Calculated properties

Li3TaO4 [I-43m] / r2SCAN / lattice constant a 8.405 Å
Mg3Pb3P2TeO14 [P321], As dopant on a P site, 1/4 substitution / r2SCAN / lattice constant a 8.450 Å / lattice constant c 5.235 Å / mean distance from the doped site to its 4 nearest neighbours 1.689 Å / change in volume per atom 0.931 %
Na2Cu2ZrS4 [C2/m] / HSE06 / lattice constant a 13.73 Å / lattice constant b 3.740 Å / lattice constant c 7.074 Å / density 3.886 g/cm³ / mean distance to the nearest neighbour 2.463 Å / β of the conventional cell 112.6 ° [experiment: a = 13.657, b = 3.72, c = 7.025 Å (single crystal, 113 K, single-crystal X-ray diffraction, on the paper's own axes)]
Pb8S3Se3Te2 [Pm], In dopant on a Pb site (site 1 of 8), 1/16 substitution / r2SCAN / lattice constant a 7.535 Å / lattice constant b 4.374 Å / lattice constant c 14.52 Å / mean distance from the doped site to its 6 nearest neighbours 2.996 Å / change in volume per atom -0.542 %